First-principles data

When ordered Ga0.625Al0.375Se0.875S0.125 [P3m1] (external pressure of 1.5 GPa) is calculated with r2SCAN, the hole mass (harmonic mean over directions) is 0.511 m_e.
We ran PBEsol on Cs2NaCoC6N6 [Fm-3m] (+1.2% biaxial strain in the (001) plane) (remark: doubtful) and found that its hole mass (harmonic mean over directions) is 4.638 m_e.
We ran LDA on NiAs-type BaO [P63/mmc] (at 12 GPa) (remark: doubtful) and found that its hole mass (harmonic mean over directions) is 1.017 m_e.
We ran PBEsol on CdSiF6 [R-3] (remark: doubtful) and found that its hole mass (harmonic mean over directions) is 2.667 m_e.
We ran r2SCAN+D3(BJ) on C12H8AuN5O3 [C2] ((001) plane strained biaxially by +1.5%) (remark: doubtful) and found that its hole mass (harmonic mean over directions) is 2.282 m_e.
We ran PBEsol+D3(BJ) on LiNbO3-type zinc metastannate ((11-20) plane strained biaxially by -0.75%) (remark: doubtful) and found that its hole mass (harmonic mean over directions) is 2.840 m_e.
When CsBaP [F-43m] is calculated with SCAN+rVV10, the hole mass (harmonic mean over directions) is 1.031 m_e and the median energy of the optical transitions is 3.477 eV.
We ran r2SCAN on LaFI2 [R3m] and found that its hole mass (harmonic mean over directions) is 0.772 m_e.
When NaLiSc2S4 [P3m1] (-3% biaxial strain in the (0001) plane) is calculated with r2SCAN, the hole mass (harmonic mean over directions) is 0.510 m_e, the energy relative to the unstrained cell is 17.75 meV/atom and the mean in-plane stress, positive in tension is -5.121 GPa.
Experimentally, SiO2 (P3221) has a shear modulus of 44.1 GPa (single crystal, Hill average of measured single-crystal constants). Experimentally, SiO2 (amorphous) has a Poisson's ratio of 0.17 (glass). Experimentally, SiO2 (amorphous, fused silica) has a Young's modulus of 72 GPa (298 K). Experimentally, SiO2 (quartz, P3121) has a longitudinal speed of sound of 6.06 km/s (isotropic polycrystalline average). When silica [C2/m] is calculated with SOGGA, the hole mass (harmonic mean over directions) is 1.787 m_e, the shear modulus (Hill average) is 153.0 GPa, the Young's modulus (Hill average) is 378.9 GPa, the Poisson's ratio (Hill average) is 0.238 and the longitudinal speed of sound in a polycrystal is 10.48 km/s.
When Ca2AgCuS2F2 [P-4m2] (on the lattice of Sr2AgCuS2F2) is calculated with PBEsol (remark: doubtful), the hole mass (harmonic mean over directions) is 0.820 m_e.
When C5H4Br2OS2 [C2/c] (external pressure of 4 GPa) is calculated with r2SCAN+D3(BJ), the hole mass (harmonic mean over directions) is 0.744 m_e.
We ran rev-vdW-DF2 on AsFCl2 [Cm] and found that its hole mass (harmonic mean over directions) is 1.694 m_e.
When C2H6N4Se2 [P2_1/c] (external pressure of 3 GPa) is calculated with rVV10 (remark: doubtful: two programs disagree under rVV10), the hole mass (harmonic mean over directions) is 1.252 m_e.
We ran PBEsol+D3(BJ) on AgBGe4N4 [P-43m] and found that its hole mass (harmonic mean over directions) is 0.888 m_e.
When C30H18 [P21/c] (at 2 GPa) is calculated with r2SCAN+D3(BJ) (remark: doubtful), the hole mass (harmonic mean over directions) is 1.007 m_e.